[DFT-r2SCAN] bismuth oxide (Bi2O3) [Pbcn]: volume = 17.6 A^3/atom; vs lab value: Bi2O3 (P-421c): volume = 16.88 Å³/atom (diffraction)